{"compound": "M'-yttrium tantalate", "system": "under biaxial strain of +0.8% in the (001) plane", "method": "DFT-PBE", "total (electronic + ionic) dielectric constant": 20.1}
{"compound": "SnZnO2", "space_group": "P4mm", "system": "at 1.5 GPa", "method": "r2SCAN+D3(BJ)", "ΔV/V0 [%]": -3.748}
{"compound": "rhombohedral double perovskite Ba2BiO6Ta", "method": "DFT-HSE06", "calculated band gap Eg [eV]": 3.65, "measured": "Ba2BiO6Ta (R-3): band gap 3.2 eV (film, 40 nm, optical absorption)"}
{"compound": "GST124", "system": "isolated sheet", "method": "PBE0@PBE", "VBM depth below vacuum [eV]": 5.23}